Simulation summary

| Formula | Space group | System | Functional | Remark | Volume [Å³/atom] | measured |
|---|---|---|---|---|---|---|
| BiO₇Ti₈ | Cmmm, no. 65 | - | MACE-MPA-0 (machine-learned potential) | - | 12.7 | - |
| LiSc | P4/mmm, no. 123 | - | PET-OMat-S (machine-learned potential) | - | 22.4 | - |
| GaMoTa₂ | Fm3̄m, no. 225 | - | GGA-PBE | - | 16.8 | - |
| B₃Ga₂P₆Sc | P3m1, no. 156 | - | rev-vdW-DF2 | - | 16.3 | - |
| CaHfNi4Si4 | C2/m | +2% uniaxial strain along [100] | GGA-PBEsol | - | 14.0 | - |
| CN₃V₄ | Pm3̄m, no. 221 | under uniaxial strain of -3.6% in the [001] direction | PET-OMat-S (machine-learned potential) | - | 8.7 | - |
| HgPbTe₂ | R3̄m, no. 166 | P = 3 GPa | PET-OMAD-S (machine-learned potential) | - | 28.4 | - |
| CoMnNi₆ | P4/mmm, no. 123 | under uniaxial strain of +1% in the [001] direction | MACE-MPA-0 (machine-learned potential) | - | 11.3 | - |
| AlCo₄W | F4̄3m, no. 216 | - | GGA-PBEsol | - | 11.4 | - |
| HfO₆SnZn₂ | R3, no. 146 | ε_biax = +1.6% in the (101̄0) plane | MACE-MPA-0 (machine-learned potential) | - | 12.2 | - |
| germanium nitride (Ge₃N₄) | I4̄3d, no. 220 | - | LDA | - | 11.2 | - |
| HfO₈Ti₂V | P2, no. 3 | under uniaxial strain of +1% in the [010] direction | PET-OMat-S (machine-learned potential) | - | 12.3 | - |
| Si2CGe | I-42d | -1% biaxial strain in the (001) plane | GGA-PBEsol | - | 14.6 | - |
| AsNbSe₄ | Cmmm, no. 65 | - | r²SCAN | - | 24.7 | - |
| InTe | Fm-3m | -1% biaxial strain in the (001) plane | LDA | - | 27.7 | unstrained InTe (Fm-3m): volume = 29.22 Å³/atom (diffraction) |
| ordered LiTa₀.₅Nb₀.₅O₃ | R3, no. 146 | ε_biax = -1% in the (0001) plane | GGA-PBEsol | - | 10.4 | - |
| Sr3BPO3 | P63/mmc | - | SevenNet-0 (machine-learned potential) | - | 19.6 | volume = 19.02 Å³/atom (diffraction) |
| Nb₂Si₄TaTi | Pmm2, no. 25 | - | GGA-PBEsol | - | 15.3 | - |
| L10 PdZn | - | under uniaxial strain of -1.6% in the [001] direction | GGA-PBE | - | 14.4 | unstrained PdZn (P4/mmm): volume = 14.06 Å³/atom (diffraction) |
| Cu₂HgSe₄Si | I4̄, no. 82 | - | PET-MAD-S 1.6 (machine-learned potential) | - | 22.7 | - |
| C₅NbSi₄ | Imm2, no. 44 | - | GGA-PBEsol | - | 11.0 | - |
| WZ indium arsenide | - | - | AM05 | - | 28.9 | InAs (F-43m): volume = 27.79 Å³/atom (diffraction) |
| CdGaInO₄ | R3m, no. 160 | - | PBE+D3(BJ) | - | 13.2 | - |
| Ta2RuN3 | P-6 | - | PW91 | - | 11.5 | - |
| MoTe₄Ti | P6̄m2, no. 187 | - | rev-vdW-DF2 | - | 26.1 | - |
| rhombohedral perovskite mercury titanate | R3̄c, no. 167 | - | GGA-PBEsol | - | 11.4 | - |
| Br₄KLiPd | Pmmm, no. 47 | - | LDA | - | 26.8 | - |
| ordered Ca₀.₅Ba₀.₅ZrO₃ | P4mm, no. 99 | - | rigid-ion Morse (force field) | doubtful | 14.4 | - |
| C₂Ca₃Cd₂Hf₃ | P4̄m2, no. 115 | - | GGA-PBEsol | - | 20.7 | - |
| As₆Ga₂In₅N | R3m, no. 160 | - | PBE+D3(BJ) | - | 25.3 | - |
| CoAgCu | P3m1 | - | PET-OMat-S (machine-learned potential) | not the ground state | 13.6 | - |
| CaZnO2 | I41/amd | - | MACE-MPA-0 (machine-learned potential) | - | 12.2 | - |